Simulation summary

Calculations on K3Ca2TcO6 in C2/m with r2SCAN yield a volume of 14.7 A^3/atom.

With r2SCAN+U, we obtain for VH2P3O10 in P21/c a volume of 11.7 A^3/atom. Measurements on it find a volume of 11.56 Å³/atom (diffraction).

With r2SCAN+rVV10, we obtain for C20H20N10NiO2S4 in P-1 a volume of 10.1 A^3/atom.

Calculations on SiPF in P3m1 with r2SCAN+rVV10 yield a volume of 19.1 A^3/atom.

Calculations on Y2Cu4AlSi3 in P-4m2 with r2SCAN yield a volume of 15.8 A^3/atom.

With r2SCAN+rVV10, we obtain for Ba7PdBi2O2 in I4/mmm a volume of 33.9 A^3/atom.

Calculations on Na3TlIn2Br6 in C2/m with r2SCAN+rVV10 yield a volume of 30.3 A^3/atom.

With r2SCAN, we obtain for Ti4NiCu in P4/mmm a volume of 14.8 A^3/atom.